Computed values

Calculations on CaCoS2O8 in C2/m (+1% uniaxial strain along [100], other dimensions held) with HSE06 yield a max. atomic spin moment ms of 2.772 μ_B, an E_strained − E_unstrained of 0.143 meV per atom and a longitudinal stress in uniaxial tension (+) or compression (−) of 0.930 GPa. With PBEsol, we obtain for chalcopyrite AgAlSe2 in I-42d (+1.6% uniaxial strain along [110]) a volume of 24.2 Å^3/atom. Measurements on unstrained AgAlSe2 (I-42d) find a volume of 23.83 Å³/atom (diffraction). With r2SCAN, we obtain for C12H12Cl4CuN2 in P-1 a net magnetization of 0.03 Bohr magnetons per atom. With HSE06, we obtain for tetragonal SnInNiPd in P4mm ([001] axis strained by -3.6%, remaining dimensions unchanged) a calculated E_gap of 0.00 eV.